rhombohedral magnesium niobate (No. 146) by r²SCAN => formation energy -2.92 eV/atom [measured: MgNb2O6 (Pbcn): formation enthalpy = -2576 kJ/mol (powder, DSC heat of reaction of MgO with Nb2O5)]
monoclinic sodium bismuth sulfide (No. 15) by r2SCAN, of the electrons alone, at long wavelengths => RI 3.063, birefringence 0.631
cubic CeNiSn (No. 216), temperature: 300 by Boltzmann equation in PET-OMat (on a structure that the potential relaxed and DFT didn't) => phonon mean free path at 50% cumulative lattice thermal conductivity at room temperature (BTE, machine-learning potential) 13.6 nm
antiperovskite K3OCl by HSE => calculated band gap 2.22 eV
hexagonal LuSc2Te3 (No. 194) by r²SCAN => volume per atom 26.1 A^3/atom
trigonal BaMn2Sb2 (No. 164) by r²SCAN => theoretical density 5.37 g/cc, formation energy ΔE_cp relative to the most competing phases 52 meV atom⁻¹, atomisation energy per atom 3.41 eV/atom
monoclinic Na4BaTe2 (No. 11) by r2SCAN+rVV10 => volume per atom 36.9 A^3/atom
tetragonal SrCu2Ga2 (No. 139) by r²SCAN => theoretical density 6.20 g/cc, atomisation energy per atom 3.37 eV/atom, density of states at the Fermi energy 0.504 per eV per atom
cubic potassium hexaiodoplatinate by r²SCAN => calculated band gap 0.54 eV [measured: K2PtI6 (P4/mnc): band gap = 1.36 eV (powder)]
trigonal Mg2PbP2 (No. 164) by PBEsol's bands and phonons, by Fröhlich's formula => Fröhlich polaron coupling constant (electron or hole, whichever is larger) 0.7
CaCd2 (Imma) by GGA-PBEsol => electron-phonon resistivity at 300 K 20.8 uOhm cm
6R-TaS2 (R3m) by optB86b-vdW => volume per atom 19.1 A^3/atom [measured: TaS2 (Fmm2): volume = 35.06 Å³/atom (diffraction)]
orthorhombic LiLaCdSb2 (No. 36) by HSE => calculated band gap 0.08 eV
monoclinic K5HfTe3Cl3 (No. 11) by r2SCAN+rVV10 => formation energy -1.69 eV/atom
rhombohedral SrICl3 (No. 160) by r2SCAN+rVV10 => formation energy -1.71 eV/atom
cubic NaScIn2Cl6 (No. 225) by r2SCAN+rVV10 => calculated minimum direct energy gap 3.87 eV